According to r2SCAN+U, Sr₃Fe₂TiO₈ (P4/mmm) has a volume per atom of 12.7 Å³/atom.
At the OFR2 level, W2Zn (Cmme) shows a volume per atom of 15.2 Å³/atom.
According to r²SCAN, RuPd₂Al₂Pb (P4/mmm) has a volume per atom of 16.0 Å³/atom.
According to r²SCAN, Sc2ZrNi4Si4 (Immm) has a volume per atom of 14.0 Å³/atom.
According to r²SCAN, Ti₁₁GeSi₄ (I422) has a volume per atom of 15.7 Å³/atom.
At the r2SCAN+rVV10 level, Rb₂K₂OCl₂ (I4/mmm) shows a volume per atom of 30.1 Å³/atom.
At the r²SCAN level, Os₃Ir₂B (P6̄m2) shows a volume per atom of 12.9 Å³/atom.
At the r²SCAN level, AuInS2 (R-3m) shows a volume per atom of 23.8 Å³/atom.
According to r²SCAN, PaCo (Cmcm) has a volume per atom of 18.3 Å³/atom.
According to r2SCAN+U+rVV10, copper(I) perrhenate (P2₁/c) has a volume per atom of 11.6 Å³/atom.
At the r²SCAN level, HfAu₉ (C2/m) shows a volume per atom of 17.8 Å³/atom.
According to r²SCAN, TiTaVCo₃Sn₂Bi (Cm) has a volume per atom of 17.1 Å³/atom.
According to r2SCAN+U+rVV10, VO[BO₂(OH)₂] (P1̄) has a volume per atom of 10.1 Å³/atom.
According to r²SCAN, BeSiO₃ (Ibam) has a volume per atom of 10.5 Å³/atom.
At the r2SCAN+rVV10 level, Ni4Ga3Sb (Im-3m) shows a volume per atom of 12.9 Å³/atom.
At the r²SCAN level, Zr₆Pd₂Ag (I4/mmm) shows a volume per atom of 20.5 Å³/atom.
According to r2SCAN+rVV10, Cs₂AgVTe₄ (Fddd) has a volume per atom of 38.7 Å³/atom.
According to r²SCAN, CuFeSiS4 (I-4) has a volume per atom of 19.5 Å³/atom.
At the r²SCAN level, HfSnO4 (Pmma) shows a volume per atom of 12.3 Å³/atom.
According to r²SCAN, KTaW6Si6N18 (C2/m) has a volume per atom of 11.7 Å³/atom.
At the r2SCAN+rVV10 level, magnesium carbonate (Pnma) shows a volume per atom of 9.4 Å³/atom. In experiments on MgCO3 (R-3c), the volume is 9.31 Å³/atom (297 K, diffraction).
At the r²SCAN level, Sm₂RhCu (P2₁/m) shows a volume per atom of 22.3 Å³/atom.
At the r2SCAN+rVV10 level, Cs₂SiAsP (C2/m) shows a volume per atom of 33.5 Å³/atom.
According to r²SCAN, Bi₂NiO₄ (P4/ncc) has a volume per atom of 14.6 Å³/atom.